Simulation summary

crystal & symmetry & case & method & calculated energy band gap [eV] & experimental value \\
\hline
Ga2 Se6 Si1 Tl2 & I4/mcm, #140 & - & HSE06 & 1.89 & - \\
N8 Si5 Yb2 & Cc, #9 & - & HSE06 & 2.16 & - \\
Ta4Ni48Ge12C & P4mm & no spin & r2SCAN & 0.00 & - \\
Al3 C5 Hf3 & P6$_3$/mmc, #194 & - & r2SCAN & 0.00 & - \\
Cs4 O5 Te1 & I4, #79 & - & HSE06 & 3.62 & - \\
Mg4 Po3 Se1 & I$\bar{4}$2m, #121 & - & HSE06 & 2.01 & - \\
HT-clinoenstatite MgSiO$_3$ & - & - & DD-r2SCANH & 8.88 & MgSiO3 (enstatite, Pbca): band gap 8.8 eV (300 K, normal-incidence specular reflectance) \\
O48 Ti19 Zn10 & P2/m, #10 & - & HSE06 & 4.21 & - \\
Al10 Ca1 Ni8 & P4/mmm, #123 & treated as non-magnetic & r2SCAN & 0.00 & - \\
F2 Li1 & Pnnm, #58 & - & HSE06 & 4.05 & - \\
Be1 C1 N2 Si2 & Cm, #8 & - & HSE06 & 3.71 & - \\
K1 N30 W19 & Amm2, #38 & - & r2SCAN & 0.00 & - \\
KV3O8 & Pc & - & HSE06 & 3.59 & KV3O8 (P21/m): band gap 1.91 eV (powder, diffuse reflectance) \\
Be1 P2 & I4$_1$/amd, #141 & - & HSE06 & 0.41 & - \\
CsCl-type HfOs & - & - & r2SCAN & 0.00 & - \\
Ag2 As3 O12 Tl1 Zn2 & I4$_1$/acd, #142 & - & r2SCAN & 0.15 & - \\